crystal & space group & system & method & result & experiment \\
\hline
Cd4SSeTe2 & Amm2 & - & PET-OMAD-S (machine-learned potential) & incompressibility 47 GPa & - \\
CsCl-type CoTi & - & (110) plane strained biaxially by +2% & DFT (r2SCAN) & density of states within about 0.2 eV of the Fermi energy 0.593 states/eV per atom; average electron speed at the Fermi level 4.121 10⁵ m/s; spin polarization P close to the Fermi level 65.57 %; largest single-site spin moment (m$_{max}$) 1.428 μB; elastic strain energy 9.881 meV/atom; average in-plane stress (tensile positive) 5.645 GPa & - \\
rhombohedral Sc$_{3}$C$_{2}$ & R$\bar{3}$c, No. 167 & - & OFR2 & density of states within about 0.2 eV of the Fermi energy 0.695 states/eV per atom; total-energy difference E − E_P$\bar{3}$m1 31.38 meV/atom & - \\
cubic InAlSc & F$\bar{4}$3m, No. 216 & - & SevenNet-l3i5 (machine-learned potential) & Hill-averaged shear modulus G$_{H}$ 19.61 GPa; VRH Young's modulus 53.99 GPa; elastic stiffness coefficient c$_{11}$ 98.08 GPa; elastic stiffness coefficient c$_{12}$ 60.43 GPa; elastic stiffness coefficient c$_{44}$ 20.15 GPa; Poisson's ratio (Hill) 0.377 & - \\
orthorhombic ordered Cd$_{0.25}$Zn$_{0.75}$Se$_{0.25}$Te$_{0.75}$ & Amm2, No. 38 & (010) plane strained biaxially by +0.5% & Stillinger-Weber (force field) & elastic strain energy 0.399 meV/atom; average in-plane stress (tensile positive) 0.457 GPa & - \\
tetragonal PbRh$_{4}$Mg$_{4}$Si$_{3}$ & I4mm, No. 107 & - & r2SCAN+SOC & average volume per atom 17.3 Å^3/atom & - \\
rhombohedral BiKSe$_{2}$ & R3m, No. 160 & - & hybrid DFT (HSE06) & calculated direct gap E$_{g}$,dir 2.082 eV & BiKSe2 (alloy, Fm-3m): band gap = 0.84 eV (diffuse reflectance) \\
monoclinic B$_{4}$N$_{3}$P & Pm, No. 6 & - & PET-OMat-S (machine-learned potential) & Hill-averaged shear modulus G$_{H}$ 240.5 GPa; VRH Young's modulus 557.0 GPa; Poisson's ratio (Hill) 0.158; empirical-model Hv 36.31 GPa; polycrystalline P-wave velocity 13.42 km/s; polycrystalline transverse sound velocity 8.550 km/s & - \\
chalcopyrite-ordered GaSb$_{0.5}$As$_{0.5}$ & - & - & DFT (PBEsol) & average volume per atom 25.4 Å^3/atom & - \\
tetragonal Sn$_{4}$S$_{5}$ & I4/m, No. 87 & - & PET-OMAD-S (machine-learned potential) & wavenumber of the lowest-lying optical phonon at the Brillouin zone centre (negative if imaginary) 67.97 cm^-1 & - \\
monoclinic strontium stannate & C2/m, No. 12 & - & hybrid DFT (HSE06) & calculated VBM–CBM gap 3.82 eV & SrSnO3 (Pnma): band gap = 3.9 eV (powder, 295 K, UV-Vis-NIR reflectance) \\
cubic Os$_{2}$TiGe & Fm$\bar{3}$m, No. 225 & - & DFT (r2SCAN) & average volume per atom 14.1 Å^3/atom & - \\
trigonal Zr$_{2}$LuN$_{3}$ & P$\bar{3}$m1, No. 164 & - & DFT (r2SCAN) & ΔH$_{f}$ -2.01 eV/atom & - \\
Mg2AlBiO6 & R3 & - & DFT (r2SCAN) & CBM effective mass 0.43 m₀ & - \\
zinc-blende BeSe & F-43m & +2.25% shear strain between [001] and [110] & GLLB-SC & calculated direct gap E$_{g}$,dir 5.778 eV & unstrained BeSe (zincblende, F-43m): smallest direct gap = 5.5 eV (direct gap at zone centre) \\
monoclinic ordered BaYAgSe$_{0.5}$S$_{2.5}$ & Cm, No. 8 & cell parameters taken from Ba$_{2}$La$_{2}$Ag$_{2}$SeS$_{5}$ & DFT (r2SCAN) & average nearest-neighbor distance 2.812 Å; average distance from the Y site to its 6 nearest neighbors 2.851 Å & - \\